Calculated properties

PBEsol+D3 predicts that ZnO (F-43m) (+4.5% uniaxial strain along [001]) has a strain energy per atom of 3.592 meV/atom and a longitudinal stress in uniaxial tension (+) or compression (−) of 2.443 GPa.
HSE06 gives ordered Ge0.125Si0.875 (P-43m) (+2.4% strain along [111], no Poisson relaxation) a calculated E_g (direct) of 0.935 eV.
MS0 gives NbCu2 (P6/mmm) (at 12 GPa) an atomic volume of 13 A^3/atom.
HSEsol predicts that wurtzite indium antimonide (P63mc) has a calculated E_g (direct) of 0.164 eV. In the lab, InSb (F-43m) shows a band gap of 0.16 eV.